First-principles data

According to r²SCAN, As3Ga2In2Sb (No. 8) has a lattice parameter a of 14.17 Å, a lattice parameter b of 4.242 Å, a cell length c of 7.363 Å, a mass density of 5.454 g cm⁻³, a ⟨d_NN⟩ of 2.555 Å and a ∠(a, c) of the conventional cell of 99.97 °. At the r²SCAN level, NiPd7B4 (Cm) (-1.6% uniaxial strain along [001]) shows a lattice parameter a of 9.368 Å, a lattice parameter b of 6.301 Å, a cell length c of 6.720 Å, a mass density of 9.521 g cm⁻³, a ⟨d_NN⟩ of 2.058 Å and a minimum first-shell distance around Ni of 1.982 Å. According to HSE06+D3, C6H10N2O4 (No. 72) (at 2 GPa) has a lattice parameter a of 8.193 Å, a lattice parameter b of 12.10 Å, a cell length c of 6.642 Å, a mass density of 1.756 g cm⁻³, a ⟨d_NN⟩ of 1.123 Å and a minimum first-shell distance around O of 1.256 Å. Experimentally, C6H10N2O4 (Ibam) has a = 8.251, b = 12.409, c = 7.026 Å (single crystal, 293 K, single-crystal X-ray diffraction, on the paper's own axes). At the r²SCAN level, Cu2Pt (No. 12) (at 16 GPa) shows a lattice parameter a of 9.103 Å, a lattice parameter b of 2.684 Å, a cell length c of 6.215 Å, a mass density of 14.94 g cm⁻³, a ⟨d_NN⟩ of 2.456 Å and an average nearest-neighbor distance at the 12-coordinate Pt site of 2.627 Å. At the r²SCAN level, B2 AuTi (No. 221) (at 7.5 GPa) shows a lattice parameter a of 3.209 Å, a mass density of 12.30 g cm⁻³, a ⟨d_NN⟩ of 2.780 Å, a minimum first-shell distance around Ti of 2.780 Å, a first-shell Ti bond distance (max.) of 2.780 Å and a relative change in volume ΔV/V_0 of -4.461 %. Measurements on AuTi (Pm-3m) at ambient pressure find a = 3.254 Å (diffraction). At the r²SCAN level, Ca2Fe2N3 (No. 12) (uniaxial strain ∥ [010]: -0.8%) shows a lattice parameter a of 9.851 Å, a lattice parameter b of 3.236 Å, a cell length c of 5.596 Å, a mass density of 4.530 g cm⁻³, a ⟨d_NN⟩ of 2.004 Å and a minimum first-shell distance around N of 1.795 Å. According to r²SCAN, GaGeSb (P-3m1) has a lattice parameter a of 4.237 Å, a cell length c of 10.43 Å, a mass density of 5.411 g cm⁻³ and a ⟨d_NN⟩ of 2.546 Å. According to GGA-PBEsol, orthorhombic GaNdO3 (+2% biaxial strain parallel to (001)) has a lattice parameter a of 5.619 Å, a lattice parameter b of 7.819 Å, a cell length c of 5.305 Å, a mass density of 7.465 g cm⁻³, a ⟨d_NN⟩ of 2.053 Å and a minimum first-shell distance around Nd of 2.334 Å. In the lab, GaNdO3 (Pnma) shows a = 5.498 Å (295 K, X-ray Bond method, on the paper's own axes). In the lab, unstrained GaNdO3 (orthorhombic, Pnma) shows a density of 7.57 g/cm³ (single crystal). At the r²SCAN+D3(BJ) level, C2H10N2O5 (No. 18) (at 4 GPa) shows a lattice parameter a of 7.761 Å, a lattice parameter b of 10.34 Å, a mass density of 1.775 g cm⁻³, a ⟨d_NN⟩ of 1.096 Å, a minimum first-shell distance around C of 1.253 Å and a first-shell C bond distance (max.) of 1.253 Å. Experimentally, C2H10N2O5 (P21212) has a = 8.027, b = 10.298, c = 3.816 Å (diffraction, on the paper's own axes). According to r²SCAN, Ga (No. 166) (-1.5% biaxial strain parallel to (0001)) has a lattice parameter a of 6.892 Å, a cell length c of 18.50 Å, a mass density of 5.478 g cm⁻³, a ⟨d_NN⟩ of 2.505 Å, a minimum first-shell distance around Ga of 2.403 Å and a first-shell Ga bond distance (max.) of 2.662 Å. As measured, unstrained Ga (complex, Cmce) has a density of 5.91 g/cm³ (298 K). According to GGA-PBEsol, CaCuF6 (R-3) has a lattice parameter a of 5.026 Å, a cell length c of 14.18 Å, a mass density of 3.495 g cm⁻³ and a ⟨d_NN⟩ of 1.888 Å. At the HSE level, CrF6GaIn (No. 5) shows a lattice parameter a of 5.652 Å, a lattice parameter b of 9.125 Å, a cell length c of 6.014 Å, a mass density of 3.754 g cm⁻³ and a ∠(a, c) of the conventional cell of 91.17 °. At the r²SCAN level, NiSi3Zr2 (No. 69) shows a lattice parameter a of 7.398 Å, a lattice parameter b of 7.700 Å, a cell length c of 13.34 Å, a mass density of 5.691 g cm⁻³ and a ⟨d_NN⟩ of 2.389 Å. According to r²SCAN, Ca3Cu2Mg2P4 (No. 164) has a lattice parameter a of 4.106 Å, a cell length c of 14.84 Å, a mass density of 3.218 g cm⁻³ and a ⟨d_NN⟩ of 2.591 Å. At the HSE level, Ca2O4Ti (No. 91) (uniaxial strain ∥ [001]: +1.5%) shows a lattice parameter a of 6.531 Å, a cell length c of 8.934 Å, a mass density of 3.347 g cm⁻³, a ⟨d_NN⟩ of 2.035 Å, a minimum first-shell distance around Ca of 2.228 Å and a first-shell Ca bond distance (max.) of 2.373 Å. At the r²SCAN level, Co3PdPt (No. 160) (spin-unpolarized) shows a lattice parameter a of 2.621 Å, a cell length c of 30.97 Å, a mass density of 12.94 g cm⁻³ and a ⟨d_NN⟩ of 2.499 Å.